DFT results

LDA predicts that BiVS4 in P2/m (+2% biaxial strain in the (100) plane) (remark: doubtful) has a highest spin magnetic moment among all atomic sites of 0.003 μB.
LAK gives CdCoO2 in P-4m2 a highest spin magnetic moment among all atomic sites of 2.580 μB.
revPBE predicts that AgCrS2 (silver chromium disulfide) in R3m (-4.5% (0001) biaxial strain) has a highest spin magnetic moment among all atomic sites of 2.621 μB. As measured, AgCrS2 (R3m) has an ordered moment of 2.66 μB (for Cr, at 1.5 K, by neutron diffraction, on a powder).
r2SCAN predicts that NaNiPO4 (sodium nickel orthophosphate) in Pnma has a highest spin magnetic moment among all atomic sites of 1.690 μB.
PBE+U gives ordered CuSn0.5Ge0.5O3 in R3 a highest spin magnetic moment among all atomic sites of 0.638 μB.
PBE gives YNdO3 in P3m1 a highest spin magnetic moment among all atomic sites of 2.799 μB.
LDA gives NiF2 (nickelous fluoride) in R-3m (P = 3 GPa) a highest spin magnetic moment among all atomic sites of 1.626 μB. Measurements on NiF2 (rutile with small orthorhombic distortion below TN, P42/mnm) at ambient pressure find an ordered moment of 1.96 μB (single crystal, for Ni, 10 K, high-energy nonresonant magnetic x-ray diffraction).
PBE+U predicts that Cs2Fe3CoF10 in P-1 has a highest spin magnetic moment among all atomic sites of 3.780 μB.